Relaxed structures from a DFT study of P on Ga's site in GaAs (F-43m)

They can include metastable forms and reference structures, such as a clean host or a free molecule. Learned potentials proposed many of the starting structures, and made any amorphous part.

A periodic cell (As27Ga26P), relaxed in r2SCAN with forces of up to 0.14 eV/Å left:
54
Lattice="-8.502 0 8.502 0 8.502 8.502 -8.502 8.502 0" pbc="T T T"
P -7.797 7.771 0.702
Ga -2.891 0.081 2.818
Ga -5.685 2.874 2.816
Ga -0.071 2.867 2.814
Ga -8.498 5.654 2.889
As -4.269 4.296 4.231
As -9.948 9.947 4.25
As -7.09 7.126 4.262
Ga -5.683 0.082 5.611
Ga -2.857 2.884 5.644
Ga -5.675 5.705 5.666
Ga -8.519 8.535 5.665
As -7.119 4.284 7.05
As -9.938 7.115 7.068
As -4.26 7.141 7.065
As -12.753 9.949 7.056
As -7.102 9.958 7.069
As -9.933 12.779 7.072
Ga -5.688 2.87 8.428
Ga -14.113 5.651 8.508
Ga -8.52 5.693 8.484
Ga -2.868 5.697 8.456
Ga -11.341 8.535 8.487
Ga -5.688 8.533 8.487
Ga -8.514 11.366 8.492
As -9.951 4.282 9.885
As -12.742 7.124 9.917
As -7.111 7.119 9.893
As -15.575 9.914 9.928
As -9.937 9.959 9.905
As -4.277 9.974 9.88
As -12.78 12.771 9.907
As -7.1 12.786 9.905
As -9.934 15.573 9.97
Ga -11.334 5.704 11.329
Ga -5.703 5.699 11.301
Ga -8.517 8.534 11.317
Ga -11.35 11.374 11.332
Ga -14.118 8.539 11.389
As -9.938 7.141 12.745
As -7.123 9.975 12.726
As -15.597 12.769 12.728
As -12.784 15.612 12.722
As -12.724 9.966 12.782
As -9.94 12.76 12.775
Ga -8.546 5.696 14.137
Ga -11.27 8.606 14.236
Ga -8.58 11.305 14.218
Ga -14.174 11.371 14.158
Ga -11.357 14.2 14.15
As -12.729 12.756 15.568
As -15.53 15.57 15.573
As -9.769 9.818 15.734
Ga -11.285 11.3 16.925

A periodic cell (As27Ga26P, charge -2), relaxed in r2SCAN:
54
Lattice="-8.502 0 8.502 0 8.502 8.502 -8.502 8.502 0" pbc="T T T"
Ga -2.87 0.073 2.831
Ga -5.676 2.91 2.825
Ga -8.494 5.69 2.877
As -7.059 7.149 4.237
As -9.905 9.969 4.216
As -4.241 4.311 4.258
Ga -5.667 0.073 5.632
Ga -8.504 8.545 5.645
Ga -2.84 2.832 5.662
Ga -11.33 5.707 5.671
Ga -5.654 5.744 5.684
Ga -8.555 2.855 5.769
As -7.054 4.298 7.094
As -9.906 7.128 7.093
As -4.222 7.128 7.119
As -12.786 9.967 7.099
As -7.075 9.957 7.08
As -9.942 12.752 7.061
P -9.087 15.475 7.915
Ga -11.235 2.855 8.446
Ga -14.124 5.691 8.508
Ga -8.488 5.695 8.515
Ga -11.355 8.543 8.498
Ga -5.649 8.551 8.514
Ga -8.511 11.373 8.491
Ga -11.417 14.108 8.539
Ga -14.28 11.287 8.58
As -15.775 9.765 9.73
As -9.908 4.297 9.949
As -7.067 7.128 9.932
As -12.764 7.15 9.945
As -9.921 9.956 9.927
As -4.245 10.016 9.9
As -12.802 12.697 9.95
As -7.095 12.811 9.906
As -9.974 15.525 9.993
Ga -16.924 11.288 11.226
Ga -11.316 5.745 11.349
Ga -14.221 8.67 11.283
Ga -14.159 14.181 11.345
Ga -8.486 8.549 11.351
Ga -11.345 11.342 11.396
As -15.553 12.698 12.705
As -9.881 7.126 12.78
As -12.68 9.87 12.823
As -7.102 10.015 12.758
As -9.911 12.772 12.786
As -12.749 15.645 12.755
Ga -16.964 14.108 14.09
Ga -14.107 11.342 14.159
Ga -11.15 8.587 14.352
As -15.513 15.528 15.535
As -12.717 12.773 15.594
As -9.667 9.859 15.839

A periodic cell (As27Ga26P, charge -2, net moment 2 μB), relaxed in r2SCAN with forces of up to 0.10 eV/Å left:
54
Lattice="-8.502 0 8.502 0 8.502 8.502 -8.502 8.502 0" pbc="T T T"
Ga -5.677 2.912 2.825
Ga -2.875 0.064 2.888
Ga -8.529 5.701 2.869
As -7.068 7.134 4.236
As -9.897 9.971 4.24
As -4.235 4.3 4.266
Ga -5.607 0.06 5.626
Ga -8.523 2.825 5.745
Ga -11.323 5.677 5.677
Ga -5.665 5.725 5.683
Ga -8.5 8.529 5.657
Ga -11.317 11.356 5.685
As -7.052 4.268 7.099
As -9.903 7.105 7.097
As -4.227 7.118 7.105
As -7.07 9.947 7.086
As -12.759 9.968 7.105
As -9.918 12.784 7.085
P -9.009 15.927 7.991
Ga -11.261 2.83 8.478
Ga -14.131 5.701 8.475
Ga -8.487 5.67 8.515
Ga -11.34 8.528 8.502
Ga -5.651 8.528 8.517
Ga -8.504 11.366 8.497
Ga -11.377 14.149 8.541
Ga -14.27 11.264 8.591
As -15.782 9.749 9.721
As -12.762 7.134 9.936
As -7.066 7.102 9.936
As -9.913 9.947 9.932
As -4.251 9.983 9.925
As -12.799 12.704 9.917
As -7.099 12.827 9.902
As -9.903 4.271 9.951
As -10.072 15.546 10.053
Ga -16.912 11.268 11.233
Ga -11.317 5.726 11.341
Ga -14.236 8.643 11.265
Ga -14.157 14.152 11.347
Ga -8.484 8.528 11.353
Ga -11.354 11.353 11.369
As -15.587 12.707 12.709
As -9.895 7.118 12.777
As -12.721 9.893 12.783
As -7.074 9.981 12.755
As -9.902 12.743 12.787
As -12.741 15.606 12.759
Ga -14.134 11.354 14.149
Ga -16.962 14.153 14.134
Ga -11.231 8.591 14.275
As -15.447 15.547 15.438
As -12.717 12.746 15.601
As -9.729 9.833 15.783

A periodic cell (As27Ga26P, charge -3, net moment 1 μB), relaxed in r2SCAN with forces of up to 0.15 eV/Å left:
54
Lattice="-8.502 0 8.502 0 8.502 8.502 -8.502 8.502 0" pbc="T T T"
Ga -5.711 2.954 2.789
Ga -2.925 0.08 2.856
Ga -8.559 5.727 2.868
As -7.069 7.143 4.24
As -9.919 9.968 4.215
As -4.243 4.308 4.256
Ga -5.639 0.076 5.574
Ga -8.51 8.546 5.645
Ga -11.34 5.684 5.661
Ga -5.66 5.737 5.688
Ga -11.321 11.35 5.681
Ga -8.579 2.811 5.794
As -7.059 4.278 7.092
As -9.914 7.116 7.088
As -4.225 7.114 7.127
As -12.785 9.966 7.081
As -7.076 9.961 7.079
As -9.932 12.787 7.071
P -8.955 15.632 8.047
Ga -11.211 2.815 8.422
Ga -14.133 5.728 8.444
Ga -8.489 5.681 8.512
Ga -11.354 8.546 8.492
Ga -5.652 8.548 8.515
Ga -8.515 11.387 8.486
Ga -14.287 11.26 8.583
Ga -11.375 14.145 8.561
As -15.779 9.724 9.723
As -9.908 4.279 9.945
As -12.758 7.142 9.934
As -7.069 7.116 9.933
As -9.922 9.962 9.926
As -4.265 10.034 9.898
As -12.803 12.683 9.924
As -7.128 12.88 9.874
As -10.096 15.565 10.072
Ga -16.919 11.264 11.217
Ga -11.311 5.737 11.345
Ga -14.21 8.656 11.29
Ga -14.164 14.147 11.341
Ga -8.486 8.549 11.351
Ga -11.358 11.345 11.399
As -7.103 10.033 12.74
As -15.58 12.686 12.707
As -12.758 15.623 12.742
As -9.873 7.114 12.78
As -12.667 9.853 12.839
As -9.902 12.75 12.795
Ga -14.104 11.346 14.147
Ga -16.942 14.15 14.137
Ga -11.128 8.552 14.377
As -15.431 15.572 15.416
As -12.708 12.754 15.603
As -9.617 9.75 15.894

A periodic cell (As27Ga26P, charge -2), relaxed in HSE06:
54
Lattice="-8.502 0 8.502 0 8.502 8.502 -8.502 8.502 0" pbc="T T T"
Ga -2.867 0.085 2.83
Ga -5.681 2.909 2.819
Ga -8.495 5.691 2.876
As -7.053 7.147 4.241
As -9.905 9.968 4.23
As -4.245 4.306 4.256
Ga -5.669 0.085 5.634
Ga -2.838 2.841 5.663
Ga -11.33 5.709 5.671
Ga -5.646 5.742 5.69
Ga -8.5 8.539 5.651
Ga -8.568 2.848 5.774
As -7.059 4.295 7.093
As -9.91 7.129 7.093
As -4.211 7.134 7.121
As -12.772 9.967 7.097
As -7.075 9.957 7.081
As -9.94 12.755 7.064
P -9.09 15.459 7.911
Ga -11.229 2.849 8.434
Ga -14.125 5.691 8.507
Ga -8.49 5.697 8.511
Ga -11.351 8.54 8.502
Ga -5.651 8.547 8.512
Ga -8.511 11.375 8.49
Ga -11.417 14.103 8.54
Ga -14.282 11.275 8.576
As -15.789 9.746 9.716
As -9.907 4.296 9.943
As -12.758 7.145 9.949
As -7.071 7.127 9.931
As -9.919 9.957 9.926
As -4.247 10.019 9.891
As -7.101 12.815 9.901
As -12.812 12.695 9.954
As -9.973 15.532 9.988
Ga -16.928 11.278 11.223
Ga -14.223 8.672 11.279
Ga -14.155 14.194 11.349
Ga -11.311 5.739 11.358
Ga -8.488 8.547 11.351
Ga -11.342 11.344 11.392
As -15.549 12.697 12.694
As -9.878 7.132 12.79
As -12.684 9.873 12.82
As -7.11 10.02 12.757
As -9.908 12.775 12.788
As -12.744 15.656 12.761
Ga -16.963 14.103 14.09
Ga -14.11 11.345 14.162
Ga -11.15 8.599 14.352
As -15.517 15.535 15.535
As -12.714 12.777 15.597
As -9.659 9.846 15.848

A periodic cell (As27Ga26P, charge -2), relaxed in DD-RSH-CAM:
54
Lattice="-8.502 0 8.502 0 8.502 8.502 -8.502 8.502 0" pbc="T T T"
Ga -2.868 0.092 2.828
Ga -5.682 2.91 2.818
Ga -8.495 5.695 2.874
As -7.05 7.152 4.235
As -9.9 9.973 4.227
As -4.245 4.307 4.257
Ga -5.67 0.092 5.633
Ga -8.5 8.539 5.649
Ga -2.837 2.84 5.664
Ga -11.33 5.708 5.671
Ga -5.646 5.745 5.689
Ga -8.572 2.842 5.785
As -7.055 4.293 7.093
As -9.909 7.13 7.093
As -4.209 7.137 7.121
As -12.775 9.972 7.102
As -7.076 9.958 7.079
As -9.939 12.76 7.065
P -9.093 15.458 7.909
Ga -11.218 2.843 8.43
Ga -14.127 5.695 8.507
Ga -8.49 5.694 8.511
Ga -11.353 8.54 8.503
Ga -5.652 8.547 8.511
Ga -8.512 11.375 8.489
Ga -11.416 14.106 8.545
Ga -14.297 11.263 8.585
As -15.814 9.711 9.692
As -9.907 4.294 9.946
As -7.071 7.127 9.931
As -9.921 9.958 9.926
As -4.246 10.025 9.886
As -7.102 12.817 9.899
As -12.764 7.15 9.952
As -12.817 12.689 9.951
As -9.968 15.548 9.986
Ga -16.919 11.266 11.208
Ga -14.229 8.683 11.272
Ga -11.312 5.743 11.358
Ga -8.489 8.548 11.351
Ga -11.344 11.342 11.396
Ga -14.154 14.194 11.35
As -15.552 12.692 12.689
As -9.878 7.134 12.792
As -12.68 9.862 12.825
As -7.116 10.025 12.757
As -9.905 12.773 12.79
As -12.743 15.659 12.761
Ga -16.958 14.106 14.091
Ga -14.107 11.344 14.16
Ga -11.14 8.601 14.362
As -15.52 15.55 15.54
As -12.713 12.775 15.6
As -9.638 9.826 15.869

A periodic cell (As27Ga26P, charge -2, net moment 2 μB), relaxed in DD-RSH-CAM:
54
Lattice="-8.502 0 8.502 0 8.502 8.502 -8.502 8.502 0" pbc="T T T"
Ga -5.684 2.91 2.819
Ga -2.877 0.078 2.89
Ga -8.523 5.705 2.865
As -7.06 7.135 4.237
As -4.24 4.295 4.26
As -9.897 9.979 4.25
Ga -5.606 0.075 5.626
Ga -11.319 5.671 5.68
Ga -5.658 5.72 5.688
Ga -8.499 8.528 5.658
Ga -11.312 11.372 5.69
Ga -8.531 2.816 5.759
As -7.053 4.264 7.103
As -9.905 7.109 7.095
As -4.22 7.125 7.106
As -7.071 9.947 7.087
As -12.748 9.978 7.106
As -9.909 12.797 7.094
P -9.012 15.911 7.986
Ga -11.248 2.822 8.471
Ga -14.134 5.705 8.481
Ga -8.491 5.67 8.511
Ga -11.341 8.527 8.504
Ga -5.651 8.529 8.517
Ga -8.504 11.364 8.498
Ga -11.372 14.154 8.546
Ga -14.286 11.24 8.598
As -15.826 9.696 9.677
As -12.761 7.134 9.944
As -7.071 7.103 9.931
As -9.913 9.946 9.932
As -4.251 9.991 9.916
As -12.808 12.699 9.915
As -7.104 12.831 9.897
As -9.899 4.265 9.951
As -10.062 15.565 10.05
Ga -14.252 8.65 11.249
Ga -16.905 11.243 11.218
Ga -11.312 5.721 11.347
Ga -14.155 14.162 11.349
Ga -8.484 8.528 11.352
Ga -11.35 11.353 11.369
As -15.589 12.703 12.699
As -9.895 7.127 12.785
As -12.728 9.887 12.777
As -7.085 9.988 12.755
As -9.891 12.743 12.788
As -12.734 15.608 12.767
Ga -16.958 14.157 14.137
Ga -14.134 11.354 14.154
Ga -11.227 8.6 14.279
As -15.449 15.565 15.447
As -12.715 12.746 15.611
As -9.717 9.816 15.795
